{"compound": "tetragonal ScAl4N5", "space_group": "No. 119", "system": "neutral Vac_{Al} center (site 1 of 2), 50-atom cell", "method": "HSE06", "computed widest gap near the Fermi level [eV]": 1.381, "computed gap between filled and empty levels [eV]": 0.853, "net spin moment of the cell [μB]": 3, "largest spin moment on one atom [μB]": 0.642, "experimental value": "Al0.8Sc0.2N (alloy, P63mc): band gap 5.0 eV (film, absorption edge from spectroscopic ellipsometry)"}
{"compound": "orthorhombic CN", "space_group": "No. 58", "system": "Ga_{N} center, 1 in 24", "method": "DSH", "computed widest gap near the Fermi level [eV]": 4.952, "computed gap between filled and empty levels [eV]": 4.952}
{"compound": "rhombohedral barium bismuth oxide", "system": "Se_{Bi} center (site 2 of 2), 1 in 6", "method": "MS0", "computed widest gap near the Fermi level [eV]": 0.645, "computed gap between filled and empty levels [eV]": 0.000}
{"compound": "KNdW2O8", "space_group": "C2/m", "system": "neutral O vacancy (site 4 of 5), 24-atom cell", "method": "HSE06", "remark": "doubtful", "computed widest gap near the Fermi level [eV]": 3.475}
{"compound": "cubic aluminium niobate", "space_group": "No. 216", "system": "N_{O} center, 1 in 16", "method": "r2SCAN", "computed widest gap near the Fermi level [eV]": 3.899, "computed gap between filled and empty levels [eV]": 0.000}
{"compound": "Ag2CdGeS4", "space_group": "I-42m", "system": "Pb substituting for Ag, 1 in 8", "method": "HSE06", "computed widest gap near the Fermi level [eV]": 1.635, "computed gap between filled and empty levels [eV]": 0.000, "experimental value": "undoped Ag2CdGeS4 (orthorhombic, Pna2_1, Pna21): band gap 2.32 eV"}
{"compound": "Pt3TeS5", "system": "neutral Vac_{S} center (site 5 of 5) in a sheet, 27-atom cell", "method": "HSE03", "computed widest gap near the Fermi level [eV]": 0.654, "computed gap between filled and empty levels [eV]": 0.654}
{"compound": "monoclinic MnGeCl4", "space_group": "No. 12", "system": "neutral H_{i} center, 36-atom cell", "method": "HSE06", "computed widest gap near the Fermi level [eV]": 3.960, "computed gap between filled and empty levels [eV]": 0.141, "net spin moment of the cell [μB]": 29, "largest spin moment on one atom [μB]": 4.562}
{"compound": "CaGa2As2", "space_group": "P63/mmc", "method": "r2SCAN-L", "computed widest gap near the Fermi level [eV]": 0.217, "computed gap between filled and empty levels [eV]": 0.217}
{"compound": "monoclinic Sr2ZrTiO6", "space_group": "No. 12", "system": "Ba_{Sr} center, 1 in 6", "method": "r2SCAN+D3(BJ)", "computed widest gap near the Fermi level [eV]": 3.071, "computed gap between filled and empty levels [eV]": 3.071}
{"compound": "hexagonal KScO2", "space_group": "No. 194", "system": "N_{O} center, 1 in 16", "method": "PBEsol", "computed widest gap near the Fermi level [eV]": 2.749, "computed gap between filled and empty levels [eV]": 0.000}
{"compound": "tetragonal Rb3Mn2Br7", "space_group": "No. 139", "method": "HSE06", "remark": "not the ground state", "computed widest gap near the Fermi level [eV]": 3.094, "computed gap between filled and empty levels [eV]": 3.094, "largest spin moment on one atom [μB]": 4.661}
{"compound": "trigonal GeBi4Te7", "space_group": "No. 164", "method": "HISS", "computed widest gap near the Fermi level [eV]": 1.097, "computed gap between filled and empty levels [eV]": 1.097, "experimental value": "band gap 0.21 eV (electrical resistivity)"}
{"compound": "HgI2", "system": "neutral Hg vacancy in a sheet, 24-atom cell", "method": "r2SCAN+rVV10", "computed widest gap near the Fermi level [eV]": 1.748, "computed gap between filled and empty levels [eV]": 1.748}
{"compound": "rhombohedral CaB2SiO6", "space_group": "No. 148", "method": "evGW@r2SCAN", "computed widest gap near the Fermi level [eV]": 9.698, "computed gap between filled and empty levels [eV]": 9.698}
{"compound": "clinopyroxene MgGeO3", "space_group": "C2/c", "method": "HSE06", "computed widest gap near the Fermi level [eV]": 4.545, "computed gap between filled and empty levels [eV]": 4.545, "experimental value": "MgGeO3 (Pbca): optical gap 5.68 eV (polycrystal, 295 K, diffuse reflectance)"}